With PET-MAD-S 1.6 (machine-learned potential), we obtain for thortveitite-type In<sub>2</sub>Ge<sub>2</sub>O<sub>7</sub> (+2.4% (010) biaxial strain) a mean atomic volume of 13.2 Å3/atom. Measurements on unstrained In2Ge2O7 (C2/m) find a volume of 12.54 Å³/atom (diffraction).

With PBE, we obtain for CoMnAs<sub>2</sub> (Pmn2<sub>1</sub>, #31) (pressure: 12 GPa) an average DOS within approximately ±0.2 eV of the Fermi level of 0.744 states/eV per atom, a spin polarisation in the vicinity of the Fermi level of -62.34 % and a largest local magnetic moment (spin contribution) of 1.075 Bohr magnetons.

With revTPSS, we obtain for Hf<sub>2</sub>CoNiSi<sub>2</sub> (R3m, #160) (remark: doubtful: it includes the strain energy of another functional's geometry) an E<sub>form</sub> of -0.69 eV per atom.

Calculations on Zn<sub>5</sub>SSe<sub>3</sub>Te (Imm2, #44) (-1.5% (001) biaxial strain) with PBEsol (remark: doubtful) yield a directionally averaged hole effective mass (harmonic mean) of 0.241 mₑ.

Calculations on BaTi<sub>3</sub>O<sub>6</sub> (P4/mmm, #123) with PBEsol yield a mean atomic volume of 11.7 Å3/atom.

Calculations on Na<sub>2</sub>VWO<sub>6</sub> (Pnn2, #34) with PBE+U yield a mean atomic volume of 12.3 Å3/atom.

Calculations on Nb with PBE yield a mean atomic volume of 18.1 Å3/atom. In the lab, it shows a volume of 17.98 Å³/atom (diffraction).

Calculations on Si<sub>8</sub>C<sub>5</sub>Ge<sub>3</sub> (Cm, #8) with PW91 (remark: doubtful: it includes the strain energy of another functional's geometry) yield an E<sub>form</sub> of 0.24 eV per atom.

With PW91, we obtain for Mo<sub>2</sub>SiGe<sub>3</sub> (Pm, #6) (pressure: 10 GPa) a calculated energy gap of 0.00 eV.

With PBEsol, we obtain for α-quartz SiO2 (P3221) (+2% biaxial strain in the (0001) plane) a strain energy E<sub>s</sub> of 1.629 meV per atom and a mean in-plane stress σ<sub>∥</sub> (positive = tensile) of 1.380 GPa.

Calculations on Ta2C (R-3m) with PBE yield an average DOS within approximately ±0.2 eV of the Fermi level of 0.611 states/eV per atom and a mean Fermi velocity ⟨v<sub>F</sub>⟩ of 3.765 10⁵ m/s.

With r2SCAN, we obtain for In<sub>3</sub>As<sub>2</sub>Sb (P1, #1) (+1.5% (010) biaxial strain) a lattice constant a of 4.384 Å, a lattice parameter b of 7.787 Å, a lattice parameter c of 11.88 Å, a density of 5.446 g/cm³, a mean NN distance of 2.697 Å and a shortest In–X distance (X in the first shell) of 2.663 Å.

Calculations on SrC2N2S2 (C2/c) with PBEsol+D3(BJ) (remark: doubtful: it includes the strain energy of another functional's geometry) yield an E<sub>form</sub> of -0.51 eV per atom.

With PBEsol, we obtain for Zr3Sn3N8 (R3) a calculated smallest direct gap of 1.055 eV.

Calculations on an ultrathin sheet of In<sub>2</sub>Te<sub>3</sub> with WC yield an average DOS within approximately ±0.2 eV of the Fermi level of 0.392 states/eV per atom.

Calculations on GeSiS4 (I-4) (-1.5% uniaxial strain along [001]) with PET-OMat-S (machine-learned potential) yield a strain energy E<sub>s</sub> of 0.274 meV per atom and a uniaxial tensile stress (negative in compression) of -0.261 GPa.